DFT results

fcc Pb was studied in PBE, where its volume equals 31.9 Å³ per atom. Experiment gives it a volume of 30.32 Å³/atom (diffraction).
Li2BaMgAs2O8 [P-3] was studied in MACE-MPA-0 (machine-learned potential), where its volume equals 12.5 Å³ per atom.
In$_{2}$TeS [Cm] was studied in r2SCAN+D4, where its volume equals 31.3 Å³ per atom.
MoReS$_{2}$Te$_{2}$ [Imm2] was studied in MACE-MPA-0 (machine-learned potential), where its volume equals 22.2 Å³ per atom.